DFT results

| Crystal | Space group | System | experimental value | Functional | Remark | Result |
|---|---|---|---|---|---|---|
| ordered Pd3In1.5Ga0.5Tl | #65 | - | - | HSE12s | - | calculated band gap 0.0 eV |
| Pt2CuGa | Cmmm | - | - | DFT-r2SCAN | - | lowest optical phonon at the zone centre (negative if imaginary) -28.64 cm⁻¹ |
| AuPd2Lu | #12 | - | - | DFT-r2SCAN | - | density of states within about 0.4 eV of the Fermi level 0.206 states/eV per atom; highest zone-centre vibration of the computed cell 167.9 cm⁻¹ |
| VRuPtAu | Pmmm | +3% biaxial strain in the (100) plane | - | DFT-r2SCAN | doubtful | longest distance from V to its first shell of neighbours 2.883 Å; strain normal to the (100) plane -3.383 % |
| FeV | #11 | - | FeV (Pm-3m): saturation moment per atom 0.41 μB (saturation magnetisation) | r2SCAN+SOC | not the ground state; doubtful | net magnetic moment 0.6 μB per atom |
| Ca2SnSe3 | P-3m1 | - | - | DFT-PBEsol | - | hole mass (harmonic mean over directions) 0.329 m_e; shear modulus (Hill average) 31.66 GPa; Young's modulus (Hill average) 79.17 GPa; elastic constant C11 90.13 GPa; elastic constant C12 27.15 GPa |
| W2SrBa2O9 | #166 | +2.25% shear deformation between [1-100] and [0001] | - | PET-OMat-S (machine-learned potential) | - | energy relative to the unstrained cell 1.146 meV/atom; shear stress 1.126 GPa |
| PoO2 | Fm-3m | +3% biaxial strain in the (001) plane | unstrained PoO2 (Fm-3m): volume 15.33 Å³/atom (diffraction) | PET-MAD-S 1.6+D3(BJ) (machine-learned potential) | - | volume 14 Å³ per atom |
| Al3Nb5 | #65 | fixed Nb5In3 cell | - | DFT-HSE06 | - | calculated band gap 0.0 eV |
| Al2SeSBr2 | P-1 | on the lattice of Al2SeSCl2 | - | DFT (LDA) | - | calculated smallest direct gap 2.886 eV |
| BaSr3Zn2 | P4mm | - | - | AM05 | - | volume 37 Å³ per atom |
| ZnPb2Br5Cl | Cm | - | - | r2SCAN+D3(BJ) | - | calculated band gap 3.4 eV |
| Al2InP2N | #44 | - | - | DFT-r2SCAN | - | volume 18 Å³ per atom |
| YB2C2 | #127 | fixed LaB2C2 cell | - | DFT (LDA) | - | density of states within about 0.2 eV of the Fermi level 0.212 states/eV per atom |
| GaMnV | #107 | ε_[001] = -1.5%, uniaxial | - | DFT-r2SCAN | - | mean transverse strain 0.454 % |
| Pt3WS8 | #164 | - | - | rev-vdW-DF2 | - | volume 19 Å³ per atom |